BaAg2Si2 (I4/mmm) / SevenNet-l3i5 (machine-learned potential) / formation energy from the elements: -0.27 eV per atom
LaTeF (P63/mmc) / PET-MAD-S 1.6 (machine-learned potential) / bulk modulus: 69 GPa
PtSeTe (P-3m1) / HSE06 / calculated Eg: 0.00 eV
YPt4In (F-43m) / r²SCAN / formation energy from the elements: -0.88 eV per atom
MgNi3B (Pm-3m) / MACE-MPA-0 (machine-learned potential) / mean atomic volume: 11.5 Å³ per atom
Zr3SSe5 (P3m1), under biaxial strain of -1% in the (0001) plane / rVV10 / calculated Eg^dir: 0.841 eV
AgAlSe2 (P-4m2) / HSE06 / calculated Eg^dir: 1.810 eV [experimental value: AgAlSe2 (I-42d): band gap 2.55 eV]
Mg2Cd2HgTe5 (R3m), at 1.5 GPa / r²SCAN+rVV10+SOC / calculated Eg^dir: 0.767 eV
chalcopyrite copper gallium diselenide, uniaxial strain ∥ [100]: +1.6%, transverse dimensions constant / CHGNet 0.3.0+D3(BJ) (machine-learned potential) / lowest ω_opt(Γ) (< 0 if imaginary): 30.80 cm⁻¹
Ca4Co4BCSi2 (C2/m) / r²SCAN / density: 3.805 g/cm³ / mean nearest-neighbour distance: 2.121 Å / unit cell dimension a: 7.132 Å / unit-cell parameter b: 8.961 Å / length of lattice vector c: 7.126 Å / β angle of the conventional unit cell: 114.4 degrees
Rb4Pd2SeS3 (Cm) / MACE-MPA-0 (machine-learned potential) / modulus of rigidity (Hill average): 12.94 GPa / Young's modulus E in the Hill approximation: 33.79 GPa / highest Γ-point phonon frequency of the simulation cell: 308.3 cm⁻¹ / mixing energy relative to Rb2PdS2 and Rb2PdSe2 in the Immm structure: 2.730 meV/atom / polycrystalline Poisson's ratio ν (Hill average): 0.306 / polycrystalline longitudinal sound velocity: 3.275 km s⁻¹
Cd2Al2Se5 (P-3m1) / PBEsol+D3(BJ) / bulk modulus: 50 GPa
TiSn2S5Se (P3m1) / rVV10 / mean atomic volume: 22.9 Å³ per atom
Mn2Co3Tl (Cmmm), at the lattice parameters of Mn2Co3Al / AM05 / calculated Eg: 0.00 eV
BaMgO2 (P4/nmm) / HSE06 / calculated Eg: 4.23 eV
ScBiO3 (C2/m) / SevenNet-0+D3(BJ) (machine-learned potential) / mean atomic volume: 14.2 Å³ per atom [experimental value: ScBiO3 (C2): volume 13.73 Å³/atom (diffraction)]